Within PBEsol+DMFT, CrP (chromium phosphide) [No. 109] is found to have a highest long-lived on-site d-electron moment in the paramagnetic (PM) phase of 0.329 Bohr magnetons, a largest equal-time local magnetic moment of any d shell of 1.883 Bohr magnetons and a quasiparticle mass enhancement of 1.342.
Within hybrid DFT (HSE06), the Rh-Co-Sn compound RhCo$_2$Sn [No. 123] is found to have an average volume per atom of 14.4 A^3/atom.
Within DFT (r2SCAN), ScIn$_2$AlN$_4$ (scandium indium aluminum nitride) [No. 160] (+1% biaxial strain in the (0001) plane) is found to have an average volume per atom of 11.4 A^3/atom.
Within MACE-MPA-0 (machine-learned potential), MoO$_3$ (molybdenum oxide) [No. 182] is found to have an average volume per atom of 12.2 A^3/atom. When MoO3 (Pnma) is measured, the volume is 12.68 Å³/atom (diffraction).
Within TM, the Mg-Y-Au-Ga compound MgYAuGa [No. 216] (-1% uniaxial strain along [110]) (remark: doubtful) is found to have a density of states within about 0.2 eV of the Fermi energy of 0.332 states/eV per atom and an average Fermi velocity of 8.217 10⁵ m/s.
Sc$_2$InAlN$_4$ (scandium indium aluminum nitride) [No. 166] was studied in DFT (LDA), where its average volume per atom equals 10.6 A^3/atom.
Within GLLB-SC, NaBiF6 [#148] is found to have an effective mass of electrons of 1.50 mₑ.
TaAlC$_2$ (tantalum aluminum carbide) [No. 123] was studied in DFT (r2SCAN), where its E$_f$ equals -0.23 eV per atom.
Mo$_6$GaGe (molybdenum gallium germanide) [No. 200] was studied in DFT (r2SCAN), where its bulk modulus K equals 249 GPa.
Within HSE06@PBE, BAl2PAs2 [I-4m2] is found to have a theoretical bandgap energy of 1.42 eV.
Within SevenNet-0 (machine-learned potential), Pb$_5$Se$_4$Te [No. 12] (-0.75% uniaxial strain along [001]) is found to have an average volume per atom of 31.1 A^3/atom.
Within DFT (PBEsol), CsNaSn$_2$O$_3$ (cesium sodium tin oxide) [No. 5] is found to have an ε(0) of 8.2.
Within hybrid DFT (HSE06), BiGaF6 [R-3] (-0.5% biaxial strain in the (11-20) plane) is found to have a lowest zone-centre optic mode frequency (negative when imaginary) of 78.70 cm⁻¹.
Within hybrid DFT (HSE06), the Hf-Rh-Au compound Hf$_2$RhAu$_3$ [No. 99] (+1% uniaxial strain along [110]) is found to have a density of states within about 0.2 eV of the Fermi energy of 0.344 states/eV per atom, an energy difference ΔE with respect to the unstrained lattice of 1.435 meV atom⁻¹ and a uniaxial stress σ (positive in tension) of 2.587 GPa.
Within SevenNet-l3i5 (machine-learned potential), the Sr-Ag-Zn compound SrAg$_5$Zn [No. 119] is found to have an arithmetic mean of the Voigt and Reuss shear moduli of 13.38 GPa, a polycrystalline Young's modulus (Hill) of 37.57 GPa, a C$_{11}$ of 73.12 GPa, a C$_{12}$ of 65.46 GPa, a C$_{13}$ of 48.70 GPa and a C$_{33}$ of 122.4 GPa.
the Ta-Nb-Mn-Fe compound Ta$_4$Nb$_4$MnFe [No. 65] (+0.8% uniaxial strain along [010]) was studied in DFT (PBEsol), where its lowest zone-centre optic mode frequency (negative when imaginary) equals 75.11 cm⁻¹.
InGa$_2$As$_3$ (indium gallium arsenide) [No. 44] was studied in DFT (PBEsol), where its arithmetic mean of the Voigt and Reuss shear moduli equals 35.89 GPa, its polycrystalline Young's modulus (Hill) equals 90.59 GPa, its Poisson's ratio (Hill) equals 0.262, its empirically predicted hardness H$_V$ equals 5.419 GPa, its longitudinal wave velocity of the polycrystalline aggregate equals 4.528 km/s and its polycrystalline transverse sound velocity equals 2.571 km/s.
Within DFT (LDA), Ba$_2$PbF$_6$ (barium lead fluoride) [No. 71] is found to have an effective mass of electrons of 0.94 mₑ.
the Mn-Fe-Pd-Ni compound Mn$_2$Fe$_2$PdNi [No. 10] was studied in DFT (PBEsol) (remark: doubtful), where its density of states within about 0.2 eV of the Fermi energy equals 1.184 states/eV per atom, its degree of spin polarisation around E$_F$ equals 2.12 %, its arithmetic mean of the Voigt and Reuss shear moduli equals 120.2 GPa, its polycrystalline Young's modulus (Hill) equals 288.9 GPa, its maximum site-projected spin moment equals 1.357 Bohr magnetons and its Poisson's ratio (Hill) equals 0.202.
the Fe-Co-Al compound FeCoAl$_2$ [No. 225] (at 10 GPa) was studied in EAM (force field) (remark: without LO-TO splitting), where its maximum zone-center phonon frequency (no LO-TO splitting) equals 325 cm⁻¹.
Within DFT (PBEsol), SrMn$_2$F$_6$ (strontium manganese fluoride) [No. 162] is found to have an effective mass of electrons of 0.53 mₑ.
Within PET-MAD-S 1.6 (machine-learned potential), Ba$_3$Ga$_2$O$_6$ (barium gallium oxide) [No. 139] is found to have an arithmetic mean of the Voigt and Reuss shear moduli of 50.37 GPa, a polycrystalline Young's modulus (Hill) of 130.2 GPa, a C$_{11}$ of 154.8 GPa, a C$_{12}$ of 113.0 GPa, a C$_{13}$ of 58.33 GPa and a C$_{33}$ of 173.9 GPa.
Sc6CuAuIn4 [I4/mmm] (-3% biaxial strain in the (001) plane) was studied in r2SCAN+D3(BJ)-ATM, where its average volume per atom equals 20.4 A^3/atom.
ZrNi$_2$P$_2$ (zirconium nickel phosphide) [No. 139] (+1% biaxial strain in the (100) plane, other dimensions held) was studied in CHGNet 0.3.0 (machine-learned potential) (remark: without LO-TO splitting), where its maximum zone-center phonon frequency (no LO-TO splitting) equals 300 cm⁻¹.
Within hybrid DFT (HSE06), HgZn2TeSe2 [Imm2] is found to have a unit-cell edge length a of 4.249 Å, a unit cell dimension b of 4.223 Å, a c-axis lattice parameter of 18.04 Å, a ρ of 6.328 g/cc, a mean nearest-neighbour (NN) spacing of 2.552 Å and an average nearest-neighbor distance around Te (CN = 4) of 2.711 Å.
PdSi (palladium silicide) [No. 129] was studied in DFT (PBEsol), where its E$_f$ equals -0.59 eV per atom. In experiments on PdSi (Pnma), the formation enthalpy is -57.7 kJ/mol (298 K).
PtAu2Zn3 [P4/mmm] was studied in DFT (LDA), where its density of states within about 0.2 eV of the Fermi energy equals 0.299 states/eV per atom.
In$_3$AlAs$_4$ (indium aluminum arsenide) [No. 160] (+1.6% uniaxial strain along [11-20]) was studied in DFT (r2SCAN), where its average volume per atom equals 27.2 A^3/atom.
K2NaIrH6 [Fm-3m] (+1.6% biaxial strain in the (110) plane, other dimensions held) was studied in DFT (PBEsol), where its energy difference ΔE with respect to the unstrained lattice equals 1.533 meV atom⁻¹ and its mean biaxial stress (tension positive) equals 1.156 GPa.
In$_4$GaAl$_3$Sb$_8$ (indium gallium aluminum antimonide) [No. 115] was studied in DFT (r2SCAN), where its average volume per atom equals 32.1 A^3/atom.
Within hybrid DFT (HSE06), Be2MgCdSe4 [I-4] is found to have a theoretical E$_g$^dir of 3.330 eV.
Li2Cu2SeTe [P-6m2] was studied in DFT (r2SCAN), where its theoretical E$_g$^dir equals 0.178 eV.